| Formula | Space group | System | lab value | Method | Remark | Result |
|---|---|---|---|---|---|---|
| C8Si5Zr3 | P-4 | - | - | DFT-LDA | - | average volume per atom 12 Å3/atom |
| GeO4Si | Cmmm | uniaxial [100] strain of -1% | - | HSE06@PBE | - | calculated band-gap energy 5.1 eV |
| Cl3P | P6_3 | - | - | rev-vdW-DF2 | - | calculated band-gap energy 3.8 eV |
| Hf8C5 | R-3m | - | - | DFT (PBE) | - | heat of formation -0.8 eV per atom |
| MoReS6 | P4/m | - | - | DFT (PBE) | without LO-TO splitting | highest-frequency Γ mode without LO–TO splitting 451 cm-1 |
| BiSbTe3 | R3m | [11-20]–[1-100] shear strain: +6.75% | - | PBE+D3(BJ) | - | E_strained − E_unstrained 13.66 meV atom⁻¹; stress in shear 1.971 GPa |
| AlCo2Nb | P4/mmm | - | - | PW91 | - | near-Fermi-level density of states (DOS, window half-width ≈ 0.2 eV) 0.884 states/eV per atom; avg. Fermi velocity v_F 2.452 10⁵ m/s |
| AlAsIn2N2 | P3m1 | - | - | PET-OMat-S (machine-learned potential) | - | heat of formation -0.1 eV per atom |
| CrMoN2 | P6_3/mmc | biaxially strained by +3.6% in the (0001) plane | - | r2SCAN meta-GGA | - | near-Fermi-level density of states (DOS, window half-width ≈ 0.2 eV) 0.698 states/eV per atom; E_strained − E_unstrained 43.66 meV atom⁻¹; avg. in-plane stress (+ = tension) 20.73 GPa |
| Ti2Mo2CN3 | P3m1 | -1.5% uniaxial strain along [0001] | - | WC | doubtful | magnetization M 0.1 μB per atom |
| Ge7Si | Amm2 | uniaxial [010] strain of +2% | - | GFN1-xTB (tight binding) | - | E_strained − E_unstrained 2.444 meV atom⁻¹; axial stress under uniaxial loading (tensile positive) 1.571 GPa |
| wurtzite BP | P6_3mc | uniaxial [11-20] strain of -3% | BP (F-43m): smallest direct gap 4.25 eV (film, photo- and electroreflectance) | HSE06 hybrid DFT | - | calculated min. direct gap 3.204 eV |
| AlInPt | F-43m | - | - | PET-OMat-S (machine-learned potential) | - | G_H 23.56 GPa; Young's modulus (Voigt–Reuss–Hill average) 65.89 GPa; stiffness matrix element C11 138.2 GPa; stiffness matrix element C12 93.12 GPa; stiffness matrix element C44 24.26 GPa |
| ScY | P-6m2 | biaxially strained by -2.4% in the (0001) plane | - | PET-MAD-S 1.6 (machine-learned potential) | - | E_strained − E_unstrained 9.712 meV atom⁻¹; avg. in-plane stress (+ = tension) -2.272 GPa |
| chalcopyrite CuInSe2 | I-42d | uniaxial [110] strain of +1.5% | unstrained CuInSe2 (I-42d): volume 24.24 Å³/atom (diffraction) | PBEsol+D3(BJ) | - | average volume per atom 23 Å3/atom |
| MgTl2C2 | P-3m1 | - | - | revPBE | - | average volume per atom 18 Å3/atom |